DFT results

Formula; Symmetry; Case; experimental value; Functional; Remark; Result
KMg4Bi3; P4/mmm; -; -; HSE06 hybrid DFT; -; "computed largest spacing between adjacent energy levels near the Fermi level 0.899 eV; computed E_gap (HOMO-LUMO) 0.899 eV"
CaPtP(110) surface; Pmc2₁, No. 26; 7.7 Å film; -; HSE06 hybrid DFT; -; CBM depth below vacuum 3.24 eV
Mg4Zn4S5Te3; P3m1; Bi substituting for Te (site 3 of 3), 1 in 9; -; r2SCAN meta-GGA; doubtful: the moment doesn't fit the electron count, so bands are partly filled on this k-mesh; computed E_gap (HOMO-LUMO) 0.000 eV
YCuSe₂; P2/m, No. 10; -; -; vdW-DF3-opt2; -; cell volume per atom 22.6 Å3/atom
BaMgAu₂Ga; I4̄m2, No. 119; neutral Au vacancy defect, 25-atom cell, from the pure elements; -; PET-OMAD-S (machine-learned potential); -; E_form 1.43 eV
NbTe₂; P6̄m2, No. 187; freestanding sheet, 3 layers; bulk NbTe2 (C2/m): band gap = 0 eV (a metal, no gap); r2SCAN meta-GGA; -; computed energy gap 0.00 eV
Zr₄SnC₂Sb; P6̄m2, No. 187; -; -; HSE06 hybrid DFT; -; N(E) within ~0.4 eV of EF 0.351 states/eV per atom
Ti₃RuCoCu; P4mm, No. 99; -; -; vdW-DF3-opt1; -; N(E) within ~0.4 eV of EF 0.934 states/eV per atom
Cr2ZrS4; C2/m; -; -; DFT (PBEsol); -; "N(E) within ~0.2 eV of EF 0.430 states/eV per atom; spin polarisation near the Fermi level 7.97 %; Hill shear modulus 53.52 GPa; Young's modulus (Voigt–Reuss–Hill average) 134.4 GPa; largest atomic spin magnetic moment 2.603 Bohr magnetons; Poisson's ratio from the Hill-averaged bulk and shear moduli 0.256"
NaAgGa₂S₄; I4̄, No. 82; neutral Ga vacancy defect (site 1 of 2), 32-atom cell; -; DFT (PBEsol); -; "total magnetic moment per cell 3 Bohr magnetons; largest atomic spin magnetic moment 0.282 Bohr magnetons"
CaCuO2; Cmmm; neutral Cu vacancy (10-fold site), 32-atom cell; -; DFT (PBEsol); -; N(E) within ~0.4 eV of EF 0.294 states/eV per atom
ordered Cd₀.₅Zn₀.₅Te(110) surface; Pmc2₁, No. 26; 11.5 Å film; -; TASK; -; CBM depth below vacuum 2.89 eV
Nb₃In; Pm3̄n, No. 223; Bi-for-Nb substitution, 1 in 24; -; HSE03; -; N(E) within ~0.4 eV of EF 0.853 states/eV per atom
BaCu2P2; P4/nmm; -; -; r2SCAN meta-GGA; -; "a 4.291 Å; unit-cell edge length c 9.909 Å"
Si₂GeN₄(010) surface; P2₁/m, No. 11; 5.9 Å film; -; r2SCAN meta-GGA; -; "mean nearest-neighbor separation 1.683 Å; distance between the top and bottom atomic planes of the slab 4.911 Å; shortest interatomic distance 1.602 Å"
Cu₃Si(0001) surface; P6₃/mmc, No. 194; 8.1 Å film; -; BEEF-vdW; -; computed energy gap 0.00 eV
LuYO4; Cm; (010) surface, 3.6 Å film; -; DFT (PBEsol); -; CBM depth below vacuum 1.98 eV
MgSc₆Sn; P6̄m2, No. 187; -; -; rSCAN; -; N(E) within ~0.4 eV of EF 1.337 states/eV per atom
Bi₃SbSe₃; P2₁/m, No. 11; Ge-for-Bi substitution (next to 1 Sb and 5 Se), 1 in 12; -; DFT-LDA; doubtful: it includes the strain energy of another functional's geometry; substitution energy E_sub 0.81 eV
Fe₃CoSi₄; R3, No. 146; Cu-for-Fe substitution, 1 in 12; -; HSE12s; -; "N(E) within ~0.4 eV of EF 0.147 states/eV per atom; spin polarisation near the Fermi level 23.22 %; total magnetic moment per cell 21 Bohr magnetons; largest atomic spin magnetic moment 2.180 Bohr magnetons"
TiPtS₃Se; P3m1, No. 156; Sb-for-S substitution (site 3 of 3), 1 in 12; -; MACE-MPA-0+D3(BJ) (machine-learned potential); -; substitution energy E_sub 1.70 eV
SnZn₂HgS₄; P4̄2m, No. 111; -; -; r2SCAN meta-GGA; -; "mass per unit volume 4.966 g cm⁻³; mean nearest-neighbor separation 2.440 Å; a 5.641 Å; unit-cell edge length c 6.076 Å; mean interatomic distance between mercury and its 4 nearest neighbouring atoms 2.600 Å; mean interatomic distance between zinc and its 4 nearest neighbouring atoms 2.364 Å"
ZrIrSn; P6̄2c, No. 190; Pt-for-Ir substitution (10-fold site), 1 in 12; -; SCAN+rVV10; doubtful: it includes the strain energy of another functional's geometry; substitution energy E_sub -0.70 eV
MnCr2WO8; Cmmm; -; -; DFT (PBEsol); not the ground state; ΔEf -1.98 eV atom⁻¹
VMoIr₆; P6̄m2, No. 187; Cu-for-Ir substitution (site 2 of 2), 8.33% Cu; -; DFT (PBEsol); -; N(E) within ~0.4 eV of EF 0.618 states/eV per atom
ScPt₂In; -; thin (110)-oriented layer, about 9 Å thick; -; MS0; -; N(E) within ~0.2 eV of EF 0.369 states/eV per atom
ScPd₄As₂; P4₂/mnm, No. 136; Si-for-As substitution, 1 in 8; -; r2SCAN meta-GGA; -; "a 7.646 Å; unit-cell edge length c 3.961 Å; average distance from the dopant site to its 6 nearest neighbors 2.390 Å; per-atom volume change ΔV/V0 -0.668 %"
PtPdCu₂; Fm3̄m, No. 225; -; -; r2SCAN meta-GGA; -; "a 5.972 Å; mass per unit volume 13.37 g cm⁻³; mean nearest-neighbor separation 2.586 Å; shortest interatomic distance 2.586 Å"
IrNi5; P-62m; neutral Ni vacancy (next to 3 Ir and 9 Ni), 36-atom cell; -; DFT (PBEsol); -; "N(E) within ~0.4 eV of EF 1.529 states/eV per atom; spin polarisation near the Fermi level -40.86 %; total magnetic moment per cell 23.06 Bohr magnetons; largest atomic spin magnetic moment 0.752 Bohr magnetons"
La2MoO6; P21/c; neutral Mo-on-La antisite, 36-atom cell; -; HSE06 hybrid DFT; doubtful: two programs disagree under PBEsol; largest atomic spin magnetic moment 1.851 Bohr magnetons
GaPb7S4Te4; P1; far pair; -; HSE06 hybrid DFT; doubtful: it includes the strain energy of another functional's geometry; pair binding energy (negative = bound) -0.360 eV
ordered GeS₁.₅Se₀.₂₅Te₀.₂₅; R3m, No. 160; -; -; DFT (PBEsol); -; N(E) within ~0.4 eV of EF 0.298 states/eV per atom